Calculated properties

Task: estimate the PET-OMat-S (machine-learned potential) result for CrCu3 in Pmmn (-2% biaxial strain in the (001) plane).
Answer: volume per atom 12.3 Å^3/atom

Q: What does r2SCAN give for AgAu₅In₂ in Pmm2, no. 25?
A: The DOS within ~0.2 eV of EF is 0.301 states/eV per atom.

Q: What does rev-vdW-DF2 give for C₄H₁₀N₄O₂ in P-1, no. 2 (at 4 gigapascals)?
A: The theoretical minimum direct band gap is 4.861 eV.

Q: What does PET-OMat-S (machine-learned potential) give for SrCaCu₂Al₆ in Amm2, no. 38?
A: The K0 is 62 GPa.

Q: What does PBEsol give for Rb₂LiAgBr₂Cl₂ in Pmm2, no. 25?
A: The effective mass of electrons is 0.37 m0.

Q: What does GLLB-SC give for SeO2Cl2 in Fdd2 (at 2 GPa)?
A: The effective mass of electrons is 0.75 m0.

Task: estimate the r2SCAN result for CdHg₂Zn₂Te₅ in R3m, no. 160.
Answer: calculated density 6.528 g/cm^3, mean nearest-neighbour (NN) spacing 2.739 Å, a 4.503 Å, c-axis length 55.74 Å and ⟨d⟩ from the Te site to its 4 NNs 2.769 Å

Q: What does r2SCAN give for an atomically thin sheet of NbS₂ (niobium(IV) sulfide)?
A: The a is 3.392 Å, the mean nearest-neighbour (NN) spacing is 2.478 Å, the vertical height h between the lowest and highest atoms is 3.037 Å, the minimum first-shell coordination distance d_min of S is 2.478 Å and the longest S bond length in the first coordination shell is 2.478 Å.

Q: What does HSE06 give for GaAl₄PAs₄ in R3m, no. 160 (lattice parameters set to InAl₄PAs₄ values)?
A: The theoretical minimum direct band gap is 1.991 eV.

Q: What does r2SCAN give for MgAg₂Cd in P4/mmm, no. 123?
A: The enthalpy of formation is -0.14 eV atom⁻¹.

Task: estimate the r2SCAN result for Ag9Au in Pmmm.
Answer: calculated density 11.20 g/cm^3, mean nearest-neighbour (NN) spacing 2.888 Å and ⟨d⟩ from the Au site to its 12 NNs 2.909 Å

Task: estimate the MGGAC result for Al2GaTe3 in C2/m (remark: doubtful).
Answer: effective mass of electrons 0.50 m0

Q: What does LDA give for CsZnAs₃O₆ in R3, no. 146?
A: The effective mass of electrons is 0.95 m0.

Task: estimate the r2SCAN result for RuRh₈ in I4/mmm, no. 139 ((001) biaxial strain, ε = -2%).
Answer: volume per atom 13.4 Å^3/atom

Q: What does HSE06 give for ZnHgSi2P4 in I-4 (remark: doubtful)?
A: The effective mass of electrons is 0.33 m0.

Q: What does r2SCAN give for RbAg₃S₂ in C2/m, no. 12?
A: The enthalpy of formation is -0.50 eV atom⁻¹.

Q: What does BEEF-vdW give for Ti₃NbC₂N₂ in R3m, no. 160 (-3% strain applied along the [11-20] axis)?
A: The DOS within ~0.2 eV of EF is 0.380 states/eV per atom.

Q: What does PBEsol+DMFT give for WCo₄Pt in F-43m, no. 216?
A: The largest screened d-shell local moment in the paramagnetic phase is 0.445 Bohr magnetons, the largest instantaneous d-electron local moment is 1.503 Bohr magnetons and the quasiparticle mass enhancement is 1.620.

Task: estimate the rev-vdW-DF2 result for HfZrPdS₆ in P1, no. 1 ((010) biaxial strain, ε = +2%) (remark: doubtful: it relaxed to a cell whose proportions differ from the given one's by over 8%).
Answer: directionally averaged hole effective mass (harmonic mean) 0.642 m0, strain energy 5.515 meV/atom and average in-plane stress (tensile positive) 1.902 GPa

Q: What does optPBE-vdW give for Au₇AgCoSn₃ in Imm2, no. 44 (remark: doubtful: it includes the strain energy of another functional's geometry)?
A: The enthalpy of formation is 0.04 eV atom⁻¹.

Q: What does r2SCAN give for Ga₅P₂AsSb₂ in R3m, no. 160 (lattice parameters set to Al₅P₂AsSb₂ values)?
A: The mean nearest-neighbour (NN) spacing is 2.462 Å and the ⟨d⟩ from the Ga site to its 4 NNs is 2.514 Å.

Task: estimate the HSEsol result for B₂SbAs in Cm, no. 8 (Cm ordering, 44% unlike pairs).
Answer: theoretical VBM–CBM gap 1.22 eV

Task: estimate the r²SCAN+D3(BJ) result for WSe₂ (tungsten(IV) selenide) in P-6m2, no. 187 ((0001) biaxial strain, ε = -3%).
Answer: volume per atom 20.1 Å^3/atom
Experimentally, unstrained WSe2 (P63/mmc) has a volume of 20.15 Å³/atom (diffraction).

Q: What does r2SCAN give for In₂AlGaSe₄ in P1, no. 1?
A: The absorption edge at α = 10 μm⁻¹ is 1.843 eV, the reflectance at 589 nm is 33.23 %, the refractive index at 589 nm is 3.612, the extinction coefficient at 589 nm is 0.607, the refractive index at 193 nm is 1.641 and the extinction coefficient at 193 nm is 2.005.